* SnZn3Se2STe in Cm: DFT-PBEsol direction-averaged hole mass mh (harmonic mean) 0.563 m_e, modulus of rigidity (Hill average) 17.42 GPa, VRH Young's modulus 46.47 GPa, Hill-averaged Poisson ratio 0.334, longitudinal wave speed cL in a polycrystal 3.619 km s⁻¹
* Mg2CdHgSe4 in I-4: DFT-HSE06 formation energy per atom -0.97 eV/atom
* InAl₄AsSb₄ in No. 160: DFT-r2SCAN lowest zone-center optical phonon frequency (negative if imaginary) 32.30 cm⁻¹
* RuRh₂Pt in No. 119, uniaxial strain ∥ [001]: +1.5%: rev-vdW-DF2 V/N 14.3 Å³/atom
* ScInW₂N₆ in No. 6: DFT-r2SCAN (remark: without LO-TO splitting) highest-frequency Γ mode without LO–TO splitting 977 cm⁻¹
* RbLi₂F₃ in No. 139: DFT-r2SCAN lowest zone-center optical phonon frequency (negative if imaginary) 110.4 cm⁻¹, average electronic part of the relative permittivity 2.090, long-wavelength index of refraction (isotropic average) 1.446, optical anisotropy Δn (ne − no) 0.002
* HfTiN₂ in No. 164: DFT-PBEsol second-order elastic constant C33 608.1 GPa, second-order elastic constant C44 101.1 GPa, Hill-averaged Poisson ratio 0.266, longitudinal wave speed cL in a polycrystal 6.924 km s⁻¹, S-wave velocity of the polycrystalline material 3.912 km s⁻¹, Debye temperature from elastic constants 593.4 K
* MnAgZnIn in No. 99, uniaxial strain ∥ [110]: -0.75%: DFT (LDA) (remark: doubtful) spin polarisation near the Fermi level -41.69 %
* Nb₃MoS₅Se₃ in No. 156: optB86b-vdW (remark: doubtful: it includes the strain energy of another functional's geometry) formation energy per atom -1.03 eV/atom
* Cs₂LaAgBr₆ in No. 225: MACE-MPA-0 (machine-learned potential) formation energy per atom -1.78 eV/atom
* CaZn₂AlSi in No. 119: GAM V/N 17.8 Å³/atom
* Mg₂Sc₂MoWO₈ in No. 12, P = 10 GPa: DFT-PBEsol (remark: not the ground state) calculated band gap 0.00 eV
* NbZn2Ga in P4/mmm: DFT-HSE06 bulk modulus B0 134 GPa
* In₄Se₅S in No. 8, uniaxial strain ∥ [010]: -1.2%: r2SCAN+D3(BJ) V/N 25.3 Å³/atom
* Zr₂VC₃ in No. 71: DFT-HSE06 (remark: doubtful: it includes the strain energy of another functional's geometry) formation energy per atom -0.70 eV/atom
* Sc₂TeSe₃ in No. 1, biaxially strained by -4.5% in the (010) plane: DFT-r2SCAN calculated direct gap Eg,dir 0.572 eV
* zinc-blende aluminum arsenide, under +1.5% shear between [001] and [110]: DFT-r2SCAN (remark: without LO-TO splitting) highest-frequency Γ mode without LO–TO splitting 360 cm⁻¹ [experiment: unstrained AlAs (zinc blende, F-43m): highest zone-centre phonon = 363 cm⁻¹ (Raman)]
* BeZn4S5 in I-4m2, -1.2% biaxial strain in the (001) plane: r2SCAN+D3(BJ) average electronic part of the relative permittivity 5.353, long-wavelength index of refraction (isotropic average) 2.314, optical anisotropy Δn (ne − no) 0.034
* Ti₄Zn₃ in No. 191: DFT-r2SCAN formation energy per atom -0.20 eV/atom
* PbO (lead monoxide) in No. 186: r2SCAN+rVV10+SOC V/N 20.9 Å³/atom [experiment: PbO (P4/nmm): volume = 19.64 Å³/atom (2 K, diffraction)]
* tetragonal PbTiO3 in P4mm: PBEsol on HSE06 bands+SOC μp at 300 K (isotropic average) 61.37 cm² V⁻¹ s⁻¹, μh,ab (300 K) 76.58 cm² V⁻¹ s⁻¹, hole mobility along the c axis at 300 K 30.94 cm² V⁻¹ s⁻¹, mean in-plane hole mobility at 300 K (plane of strain) 53.76 cm² V⁻¹ s⁻¹, μh (300 K, perpendicular to the strained plane) 76.58 cm² V⁻¹ s⁻¹
* Y2PtTe in R-3m: DFT-HSE06 formation energy per atom -1.45 eV/atom
* Mg₂ScPd₃ in No. 123, +3% strain along [110], no Poisson relaxation: rev-vdW-DF2 N(E) within ~0.2 eV of EF 0.473 states/eV per atom, strain energy 7.914 meV/atom, stress along the uniaxial loading direction (positive for tension) 4.758 GPa
* HfZrRuZn in I4/mmm: r2SCAN+SOC V/N 17.6 Å³/atom
* MgCdSn₂P₄ in No. 82: DFT-r2SCAN εs 11.8
* SnPbAuI7 in P1: LAK (remark: doubtful: it includes the strain energy of another functional's geometry) formation energy per atom -0.62 eV/atom
* Y₆InBiCO in No. 216: DFT-HSE06 bulk modulus B0 83 GPa
* Ga4TeS3 in P3m1, -0.75% biaxial strain in the (0001) plane: PET-MAD-S 1.6+D3(BJ) (machine-learned potential) V/N 23.2 Å³/atom
* AuCu₃ in No. 47: EAM (force field) modulus of rigidity (Hill average) 25.96 GPa, VRH Young's modulus 72.61 GPa, Hill-averaged Poisson ratio 0.398, longitudinal wave speed cL in a polycrystal 3.564 km s⁻¹, S-wave velocity of the polycrystalline material 1.464 km s⁻¹, Debye temperature from elastic constants 208.3 K [experiment: AuCu3 (Pm-3m): Debye temperature = 284 K; AuCu3 (fcc, Fm-3m): Young's modulus = 114.74 GPa (polycrystal)]
* BaSnF6 in Fm-3m: PBEsol+D3(BJ) calculated direct gap Eg,dir 5.885 eV
* Sb₄TeSe₅ in No. 8: PET-MAD-S 1.6+D3(BJ) (machine-learned potential) formation energy per atom -0.27 eV/atom
* GaAlO₃ in No. 31: DFT-r2SCAN formation energy per atom -2.56 eV/atom